Simulation summary

Compound & Space group & System & Theory & Remark & Result & experiment \\
\hline
Sn$_{2}$Pb$_{2}$S$_{3}$Te & Pmm2, orthorhombic & -3.6% uniaxial strain along [100] & PET-OMat-S (machine-learned potential) & - & ΔE vs. the undeformed cell 4.800 meV atom⁻¹; applied uniaxial stress (σ > 0 for tension) -1.474 GPa & - \\
Sc2Au & I4/mmm & - & r²SCAN & - & theoretical electronic band gap 0.00 eV & - \\
OsNa$_{2}$Cl$_{6}$ & R$\bar{3}$, rhombohedral & -1% biaxial strain in the (0001) plane & r2SCAN+rVV10 & doubtful & a-axis length 6.606 Å; unit cell dimension c 16.55 Å & - \\
Pd5Al & P4/mmm & - & r²SCAN & - & enthalpy of formation -0.40 eV atom⁻¹ & - \\
MnCN2 & P63/mmc & on the lattice of CoCN2 & r²SCAN & - & avg. NN distance r$_{NN}$ 1.415 Å; Mn-site bond length averaged over the 6 nearest neighbours 2.034 Å & - \\
Sb$_{4}$N$_{6}$S & Pnnm, orthorhombic & - & TASK & - & CBM effective mass 0.36 m0 & - \\
α-MoNiO$_{4}$ & - & +2.4% biaxial strain in the (001) plane & HSE06 & - & hole effective mass (harmonic mean over directions) 1.311 m0; maximum local spin moment 1.753 μB; ΔE vs. the undeformed cell 7.896 meV atom⁻¹; mean in-plane stress (negative in compression) 4.025 GPa & unstrained MoNiO4 (C2/m): ordered moment = 1.62 μB (for Ni, 1.5 K, neutron powder diffraction) \\
GaB$_{4}$As$_{3}$P$_{2}$ & R3m, rhombohedral & - & vdW-DF2 & - & theoretical electronic band gap 0.00 eV & - \\
Zr$_{3}$SrBaO$_{8}$ & Cm, monoclinic & - & LDA & doubtful: it includes the strain energy of another functional's geometry & enthalpy of formation -3.70 eV atom⁻¹ & - \\
Y$_{4}$Si$_{5}$Ge & C2/m, monoclinic & - & PBEsol & - & mean atomic volume 19.6 Å3/atom & - \\
Ni$_{6}$Pt$_{2}$Fe$_{6}$PdCo & Cm, monoclinic & - & PBEsol & - & density ρ 11.03 g/cm3; avg. NN distance r$_{NN}$ 2.481 Å; a-axis length 10.22 Å; lattice constant b 5.096 Å; unit cell dimension c 8.800 Å; cell angle beta (conventional cell) 125.2 ° & - \\
Cr3SnN & Pm-3m & - & r2SCAN+SOC & - & total magnetic moment per atom 0.00 μB/atom & - \\
Al$_{2}$CuMo & P4/mmm, tetragonal & +1.2% biaxial strain in the (100) plane & PBEsol & - & optical reflectivity at a wavelength of 589 nm 46.83 %; index of refraction at 589 nm 3.320; extinction coefficient at 589 nm 2.513; index of refraction at 193 nm 2.048; extinction coefficient at 193 nm 2.476 & - \\
C40 VSi$_{2}$ & P6$_{2}$22, hexagonal & +2% uniaxial strain along [0001] & MVS & - & density of states within about 0.2 eV of the Fermi energy 0.533 states/eV per atom & - \\
InB$_{4}$P$_{5}$ & R3m, rhombohedral & - & r²SCAN & - & density of states within about 0.2 eV of the Fermi energy 0.168 states/eV per atom & - \\
Zn$_{6}$RuIrLa$_{8}$ & Cmmm, orthorhombic & - & OFR2 & - & density of states within about 0.4 eV of the Fermi energy 0.775 states/eV per atom & - \\
Al$_{4}$FeCo$_{3}$ & P4/mmm, tetragonal & - & PBEsol & - & density ρ 6.255 g/cm3; avg. NN distance r$_{NN}$ 2.440 Å; a-axis length 2.825 Å; unit cell dimension c 11.33 Å; Co-site bond length averaged over the 14 nearest neighbours 2.612 Å & - \\
LiTaS3 & Pnma & +1% biaxial strain in the (010) plane & PET-OMAD-S (machine-learned potential) & - & ΔE vs. the undeformed cell 0.951 meV atom⁻¹; mean in-plane stress (negative in compression) 0.900 GPa & - \\
GaAlS$_{3}$ & Pmm2, orthorhombic & - & HSE06 & - & density ρ 2.885 g/cm3; avg. NN distance r$_{NN}$ 2.233 Å; a-axis length 3.679 Å; lattice constant b 11.18 Å; unit cell dimension c 5.397 Å; d$_{avg}$ (S site to first-shell neighbours) 2.280 Å & - \\
C$_{9}$H$_{7}$P$_{3}$ & P$\bar{1}$, triclinic & +2% biaxial strain in the (001) plane, other dimensions held & r2SCAN+rVV10 & - & theoretical electronic band gap 1.45 eV & - \\
C$_{4}$HClN$_{2}$S$_{2}$ & P2$_{1}$/c, monoclinic & - & HSE06+D3(BJ) & - & theoretical electronic band gap 2.45 eV & - \\
PdRu$_{3}$Sc$_{4}$ & P4/mmm, tetragonal & - & PBEsol & - & mean atomic volume 16.1 Å3/atom & - \\
Lu4PdPtAl2 & Pmm2 & - & PET-OMat-S (machine-learned potential) & without LO-TO splitting & highest optical phonon frequency at Γ 290 cm-1 & - \\
PbCaSeS & P4mm, tetragonal & - & r²SCAN & - & theoretical electronic band gap 0.86 eV & - \\
zircon-type ZrSiO$_{4}$ & - & +2% biaxial strain in the (110) plane, other dimensions held & SevenNet-0 (machine-learned potential) & - & ΔE vs. the undeformed cell 13.20 meV atom⁻¹; mean in-plane stress (negative in compression) 8.991 GPa & - \\
SnSTe & P2/m, monoclinic & - & rVV10 & - & enthalpy of formation -0.25 eV atom⁻¹ & - \\
TiTaCo4Pt2 & Pmm2 & - & PBEsol & - & shear modulus (VRH average) 130.1 GPa; Hill Young's modulus E$_{H}$ 332.2 GPa; isotropic Poisson ratio (VRH) 0.276; polycrystalline longitudinal elastic wave velocity v$_{l}$ 5.492 km/s; S-wave velocity of the polycrystalline material 3.053 km/s; Θ$_{D}$ (elastic) 433.8 K & - \\
Sb$_{2}$Si$_{3}$S$_{9}$ & P6$_{3}$/m, hexagonal & - & rev-vdW-DF2 & - & CBM effective mass 0.84 m0 & - \\
CdHg2Zn3Se6 & Pmm2 & - & SCAN+rVV10 & doubtful: it includes the strain energy of another functional's geometry & enthalpy of formation -0.53 eV atom⁻¹ & - \\
IrNb$_{3}$ & Pm$\bar{3}$n, cubic & +0.5% uniaxial strain along [111] & PBEsol & - & density of states within about 0.2 eV of the Fermi energy 0.676 states/eV per atom; ΔE vs. the undeformed cell 0.276 meV atom⁻¹; applied uniaxial stress (σ > 0 for tension) 1.134 GPa & - \\
TiHf2VO8 & C222 & +2% biaxial strain in the (100) plane, other dimensions held & r²SCAN & doubtful & density of states within about 0.4 eV of the Fermi energy 0.112 states/eV per atom; ΔE vs. the undeformed cell 12.37 meV atom⁻¹ & - \\
Ta$_{2}$NaKO$_{6}$ & Amm2, orthorhombic & at 7.5 GPa & PBEsol & - & largest O–ligand distance in the first coordination shell 1.978 Å; volumetric change -3.333 % & - \\